{"formula": "AlTaO4", "sg": "P-421m", "xc": "DFT (PBEsol)", "average volume per atom [Å³/atom]": 10.6, "experiment": "AlTaO4 (C2/m): volume = 11.73 Å³/atom (diffraction)"}
{"formula": "Sr3Mn2O8", "sg": "R-3m", "xc": "PET-OMat-S (machine-learned potential)", "average volume per atom [Å³/atom]": 14.2}
{"formula": "MgNbSc2", "sg": "Pmm2", "case": "external pressure of 8 GPa", "xc": "MACE-MPA-0 (machine-learned potential)", "average volume per atom [Å³/atom]": 19.6}
{"formula": "cubic Ag2O", "sg": "Pn-3m", "xc": "WC", "average volume per atom [Å³/atom]": 17.4, "experiment": "volume = 17.50 Å³/atom (diffraction)"}
{"formula": "Pd2Au", "sg": "Cmcm", "case": "at 2 GPa", "xc": "optB88-vdW", "average volume per atom [Å³/atom]": 16.1}
{"formula": "W4S5Se3", "sg": "P3m1", "case": "-1% biaxial strain in the (0001) plane", "xc": "GFN1-xTB (tight binding)", "average volume per atom [Å³/atom]": 17.3}
{"formula": "Zn4S3Se", "sg": "R-3m", "case": "at 1.5 GPa", "xc": "DFT (PBEsol)", "average volume per atom [Å³/atom]": 16.4}
{"formula": "AgCu3Ni2Sn2", "sg": "Amm2", "xc": "DFT (LDA)", "average volume per atom [Å³/atom]": 13.7}
{"formula": "Cu", "sg": "Fm-3m", "xc": "DFT (PBEsol)", "average volume per atom [Å³/atom]": 11.3, "experiment": "volume = 11.81 Å³/atom (diffraction)"}
{"formula": "Sn3Ge3Si2", "sg": "P3m1", "xc": "DFT (LDA)", "average volume per atom [Å³/atom]": 25.1}
{"formula": "TaNbW2C4", "sg": "P2/m", "xc": "DFT (r2SCAN)", "average volume per atom [Å³/atom]": 10.8}
{"formula": "MgZn5P4", "sg": "P-42m", "xc": "DFT (PBE)", "average volume per atom [Å³/atom]": 19.1}
{"formula": "CaZnO2", "sg": "R3m", "xc": "DFT (r2SCAN)", "average volume per atom [Å³/atom]": 14.5}
{"formula": "Ag2Tl2AsCl", "sg": "Pmn21", "case": "-2% uniaxial strain along [001]", "xc": "DFT (PBE)", "average volume per atom [Å³/atom]": 29.0}
{"formula": "α-LiIO3", "xc": "DFT (LDA)", "average volume per atom [Å³/atom]": 12.1, "experiment": "volume = 13.44 Å³/atom (diffraction)"}
{"formula": "NaCl-type HgTe", "xc": "PET-OMAD-S (machine-learned potential)", "average volume per atom [Å³/atom]": 27.0, "experiment": "HgTe (F-43m): volume = 33.70 Å³/atom (diffraction)"}
{"formula": "SnCO4", "sg": "Cc", "case": "+2% biaxial strain in the (001) plane", "xc": "DFT (PBEsol)", "average volume per atom [Å³/atom]": 12.3}
{"formula": "Sc7InN8", "sg": "C2/m", "case": "+1.5% strain applied along the [010] axis", "xc": "DFT (PBE)", "average volume per atom [Å³/atom]": 11.8}
{"formula": "ZnCd3Se4", "sg": "P-43m", "xc": "DFT (PBE)", "average volume per atom [Å³/atom]": 28.1}
{"formula": "PtCu6", "sg": "R-3m", "case": "external pressure of 10 GPa", "xc": "WC", "average volume per atom [Å³/atom]": 11.5}
{"formula": "WN", "sg": "Fm-3m", "xc": "DFT (PBEsol)", "average volume per atom [Å³/atom]": 10.1, "experiment": "WN (P-6m2): volume = 10.23 Å³/atom (diffraction)"}
{"formula": "rhombohedral CrI3", "xc": "r2SCAN+rVV10", "average volume per atom [Å³/atom]": 34.1}
{"formula": "TiSiC2", "sg": "P3m1", "case": "+1% strain applied along the [0001] axis", "xc": "DFT (PBE)", "average volume per atom [Å³/atom]": 11.9}
{"formula": "InGaS3", "sg": "R-3", "case": "-0.75% strain applied along the [0001] axis", "xc": "r2SCAN+D3(BJ)", "average volume per atom [Å³/atom]": 19.8}